Q: What does HSE06 give for Mg$_{2}$Pb$_{2}$P$_{3}$As (#5)?
A: The bulk modulus K is 53 GPa.

Task: estimate the r²SCAN result for Au$_{2}$CdGeS$_{4}$ (#38).
Answer: D$_{calc}$ 6.370 g/cm³, nearest-neighbor distance averaged over all atoms 2.313 angstrom, lattice parameter a 4.010 angstrom, cell length b 8.346 angstrom, c lattice constant 11.02 angstrom and mean S-site bond distance (CN = 4) 2.480 angstrom

Task: estimate the PBEsol result for Zr5TaSiC3 (P3m1).
Answer: mean atomic volume 16.1 A^3/atom

Q: What does PET-OMat-S (machine-learned potential) give for MnWCr$_{10}$ (#2)?
A: The ΔH$_{f}$ is 0.04 eV/atom.

Task: estimate the PBEsol result for AlCu6 (C2/m) (on the lattice of CoCu6).
Answer: nearest-neighbor distance averaged over all atoms 2.483 angstrom and mean Al-site bond distance (CN = 12) 2.519 angstrom

Task: estimate the HSE06 result for BaSrAgBi (#216) (+1% biaxial strain parallel to (111)).
Answer: calculated energy gap 0.23 eV

Q: What does WC give for Ni$_{2}$In (#63)?
A: The calculated energy gap is 0.00 eV.

Q: What does r²SCAN+D3(BJ) give for WTiSSe$_{3}$ (#12)?
A: The DOS near E$_{F}$ (about ±0.4 eV) is 0.500 states/eV per atom.

Task: estimate the LDA result for Ca$_{3}$CdS$_{4}$ (#47).
Answer: calculated energy gap 1.91 eV

Q: What does SevenNet-0 (machine-learned potential) give for U2PN2 (P-3m1)?
A: The ΔH$_{f}$ is -1.43 eV/atom.

Task: estimate the PET-OMat-S (machine-learned potential) result for CoRuAs$_{2}$ (#11) (remark: without LO-TO splitting).
Answer: highest optical phonon frequency at Γ 278 cm^-1

Q: What does LDA give for BaPdSiGe₂ (I4mm, #107) (+2.25% isotropic strain within the (001) plane)?
A: The DOS near E$_{F}$ (about ±0.2 eV) is 0.389 states/eV per atom.

Q: What does r²SCAN give for Li8SnGeO8 (Amm2)?
A: The maximum distance from Ge to its first-shell neighbors is 1.783 angstrom.

Task: estimate the HSE06 result for SrLaAgZn (#6) (ordered, space group Pm, 75% unlike pairs) (remark: doubtful: it includes the strain energy of another functional's geometry).
Answer: energy relative to the ordered Amm2 structure -4.966 meV per atom

Q: What does revTPSS give for C$_{5}$FeO$_{5}$ (#15)?
A: The calculated direct band gap is 3.761 eV.

Task: estimate the MACE-MPA-0 (machine-learned potential) result for BaSrIn2 (R3m).
Answer: elastic stiffness c44 15.22 GPa, ν$_{VRH}$ 0.235, polycrystalline longitudinal sound velocity 2.382 km s⁻¹, polycrystalline transverse sound velocity 1.402 km s⁻¹ and Debye temperature from elastic constants 134.6 K

Task: estimate the DD-PBE0 result for XeF$_{2}$ (xenon difluoride) (#139) ([001] axis strained uniaxially by +0.75%).
Answer: calculated energy gap 7.25 eV

Q: What does mBJ+SOC give for Al2Se3 (I41md)?
A: The m$_{e}$* is 0.44 m_0.

Task: estimate the MACE-MPA-0 (machine-learned potential) result for TmCsTe2 (R-3m).
Answer: Voigt–Reuss–Hill shear modulus 14.38 GPa, isotropic Young's modulus in the Voigt–Reuss–Hill (VRH) scheme 36.24 GPa, elastic stiffness c11 45.34 GPa, elastic stiffness c12 11.81 GPa, elastic stiffness c13 15.33 GPa and elastic stiffness c33 52.29 GPa

Q: What does TASK give for C$_{5}$H$_{5}$NTe$_{3}$ (#2)?
A: The calculated direct band gap is 0.545 eV.

Q: What does PET-OMat-S+D3(BJ) (machine-learned potential) give for CsKS (#62) (remark: without LO-TO splitting)?
A: The highest optical phonon frequency at Γ is 187 cm^-1.

Task: estimate the PBEsol result for HfRh$_{3}$B (#221).
Answer: Voigt–Reuss–Hill shear modulus 114.2 GPa, isotropic Young's modulus in the Voigt–Reuss–Hill (VRH) scheme 296.9 GPa, elastic stiffness c11 448.9 GPa, elastic stiffness c12 148.1 GPa, elastic stiffness c44 94.80 GPa and ν$_{VRH}$ 0.301

Q: What does PBEsol+D3(BJ) give for Li$_{2}$MgCdAs$_{2}$ (#115)?
A: The m$_{e}$* is 0.11 m_0.

Task: estimate the rev-vdW-DF2 result for cinnabar (mercury sulfide).
Answer: mean atomic volume 24.3 A^3/atom
When it is measured, the volume is 23.55 Å³/atom (diffraction).

Task: estimate the r²SCAN result for CaF2-type platinum dialuminide ([111] axis strained uniaxially by -1%).
Answer: DOS near E$_{F}$ (about ±0.2 eV) 0.375 states/eV per atom, mean carrier speed at the Fermi energy 10.40 10⁵ m/s, strain energy per atom 0.792 meV per atom and axial stress under uniaxial loading (tensile positive) -1.434 GPa

Q: What does HSE12s+SOC give for Ag$_{5}$PdAl$_{9}$ (#146)?
A: The DOS near E$_{F}$ (about ±0.4 eV) is 0.237 states/eV per atom.

Q: What does r²SCAN+rVV10 give for TlAuSe (#129)?
A: The Voigt–Reuss–Hill shear modulus is 8.34 GPa, the isotropic Young's modulus in the Voigt–Reuss–Hill (VRH) scheme is 23.40 GPa, the elastic stiffness c11 is 54.11 GPa, the elastic stiffness c12 is 27.98 GPa, the elastic stiffness c13 is 38.25 GPa and the elastic stiffness c33 is 48.26 GPa.

Task: estimate the r²SCAN result for a 2D form of OsReO$_{6}$ (biaxial in-plane strain ε = +3.2%).
Answer: DOS near E$_{F}$ (about ±0.2 eV) 0.305 states/eV per atom, spin polarisation in the vicinity of the Fermi level 33.21 %, largest local magnetic moment (spin contribution) 0.691 μB and mean in-plane 2D stress (positive = tensile) 9.635 N/m

Q: What does PET-OMAD-S (machine-learned potential) give for Pb$_{2}$Si$_{6}$C$_{7}$Ge (#160)?
A: The mean atomic volume is 13.2 A^3/atom.

Q: What does HSE06 give for Be$_{4}$ZnTe$_{5}$ (#119)?
A: The m$_{e}$* is 0.39 m_0.

Task: estimate the MVS result for bcc argon.
Answer: calculated direct band gap 10.35 eV
Experiment gives Ar (fcc, Fm-3m) a band gap of 14.15 eV.

Q: What does HSE06+D3 give for PbRuO3 (P21/m)?
A: The shortest bond length from Pb to its first coordination sphere is 2.318 angstrom and the maximum distance from Pb to its first-shell neighbors is 2.400 angstrom.